SCAN predicts that Ga2TeSe (R3m, no. 160) has a calculated minimum direct band gap of 0.942 eV. As measured, GaTe0.5Se0.5 (alloy, monoclinic, C2/m) has a band gap of 1.8 eV (nanostructure, photoluminescence).